Computed values

G0W0+BSE gives H2TeNF5 (P21) (at 1.5 GPa) an Eb (lowest direct exciton) of 2.470 eV, a photon energy of the first optically allowed exciton resonance of 4.530 eV and a refractive index at 589 nm including excitonic effects of 1.513. GGA-PBEsol predicts that V₂FeIr₉ (P4/mmm, #123) (remark: not the ground state) has a magnetization M of 0.3 μ_B/atom. WC predicts that Eu2H3Cl (P-3m1) has a magnetization M of 2.3 μ_B/atom. r²SCAN+rVV10 gives Ru₃Ni₃Ge₂Si₂ (Cm, #8) (+1% equibiaxial strain in (010)) a V/N of 14 Å³ per atom. vdW-DF-cx predicts that anti-rutile dititanium nitride (under uniaxial strain of -4.5% in the [001] direction) has a calculated bandgap of 0.0 eV. GGA-PBEsol gives K₃TaSe₄ (I-42m, #121) a K0 of 16 GPa. HSE06@PBE gives CuAu-ordered Ga2PAs (P-4m2) (+2% biaxial strain in the (001) plane) a calculated bandgap of 1.6 eV. Experimentally, unstrained Ga2PAs (alloy, F-43m) has a band gap of 2.0 eV (300 K). MACE-MPA-0 (machine-learned potential) gives Al₂Ga₄SbPAs₄ (Cm, #8) a K0 of 67 GPa. GGA-PBEsol predicts that MoCo7 (P-6m2) has a volumetric mass density of 9.850 g/cm3, an average distance from each atom to its closest neighbor of 2.438 Å, a length of lattice vector a of 4.990 Å, a lattice constant c of 3.975 Å and an average nearest-neighbor distance at the 12-coordinate Mo site of 2.489 Å. r²SCAN+rVV10 gives Sn₃Se₂Te₄ (P-6m2, #187) a V/N of 30 Å³ per atom. r2SCAN meta-GGA predicts that B2 cobalt monosilicide (-4.5% equibiaxial strain in (001)) has a volumetric mass density of 7.023 g/cm3, an average distance from each atom to its closest neighbor of 2.380 Å, a shortest Co nearest-neighbour distance of 2.380 Å, a longest Co–neighbour distance in the first coordination sphere of 2.380 Å and a strain component in the direction normal to (001) of 7.027 %. When unstrained CoSi (FeSi type, P213) is measured, the density is 6.571 g/cm³ (X-ray). rVV10 gives Mo₃Se₄ (R-3m, #166) (remark: not the ground state) a V/N of 22 Å³ per atom. As measured, Mo3Se4 (R-3) has a volume of 21.06 Å³/atom (diffraction). HSE12 predicts that WCu₈ (I4/mmm, #139) (at the lattice parameters of WNi₈) has a N(E) within ~0.2 eV of EF of 0.314 states/eV per atom. TM gives MgCd₂HgS₄ (P3m1, #156) a V/N of 25 Å³ per atom. MACE-MPA-0+D3(BJ) (machine-learned potential) predicts that COSe (R3m, #160) has a second-order elastic constant C11 of 10.47 GPa, a second-order elastic constant C12 of 8.22 GPa, a second-order elastic constant C13 of 5.16 GPa, a second-order elastic constant C33 of 21.50 GPa and a second-order elastic constant C44 of 1.61 GPa. r²SCAN+rVV10 predicts that Sn₂WMoTe₈ (P3m1, #156) has a N(E) within ~0.4 eV of EF of 0.359 states/eV per atom.